Simulation summary

Formula & Space group & Case & Method & Remark & Result \\
\hline
GaCo$_2$Ta$_2$Sb & Pmc2$_1$, no. 26 & (010) facet & r2SCAN+rVV10 & - & electron work function 4.26 eV \\
molybdenum trioxide (MoO$_3$) & I-43m, no. 217 & (211) facet & r2SCAN+U & may be polar & surface energy γ 1.01 J m⁻² \\
Pt$_2$Rh & Immm, no. 71 & - & r2SCAN+rVV10 & - & mass density 18.52 g/cm^3; energy above the lowest-energy combination of other phases -1 meV per atom; crystal binding energy relative to isolated atoms 6.05 eV atom⁻¹; density of states at the Fermi level 1.16 per eV per atom \\
thallium tetrachlorozincate (Tl$_2$ZnCl$_4$) & Pnma, no. 62 & (112) facet & r2SCAN+rVV10 & - & surface energy γ 0.25 J m⁻² \\
AlPt$_8$Ti$_7$Si$_8$ & F-43m, no. 216 & - & DFT-r2SCAN & - & net spin moment 0.00 μB per atom \\
Ni$_2$La$_2$S & R-3m, no. 166 & (0001) facet, no spin & DFT-PBEsol & - & surface energy γ 1.10 J m⁻² \\
Pt$_3$Ta & P2$_1$/m, no. 11 & (201) facet & DFT-r2SCAN & - & electron work function 5.08 eV \\
Al$_2$AsO$_8$P & P3$_2$21, no. 154 & - & DFT-r2SCAN & - & calculated minimum direct band gap 5.54 eV \\
ZnW$_3$Zr & P4/nmm, no. 129 & - & DFT-r2SCAN & - & volume per atom 16.9 Å^3/atom \\
CaGe$_2$O$_5$ & Pbam, no. 55 & nitrogen-on-oxygen substitution (N$_\text{O}$) & the study of a defect (r2SCAN, against HSE06's band edges) & - & defect formation energy at mid-gap under the most favorable growth conditions 2.40 eV \\
Lu3TaO7 & C2221 & - & r2SCANh & - & calculated minimum direct band gap 4.93 eV; bandgap calculated with spin–orbit coupling (SOC) 4.71 eV; mass density 9.71 g/cm^3; energy above the lowest-energy combination of other phases 11 meV per atom \\
gadolinium aluminate (GdAlO$_3$) & P6$_3$/mmc, no. 194 & - & an estimate of Ce³⁺'s light (PBEsol ΔSCF and a learned potential's force constants) & - & estimated Stokes shift of the Ce³⁺ emission 0.11 eV; estimated bandwidth of each component of the Ce³⁺ emission doublet at 300 K 142 meV \\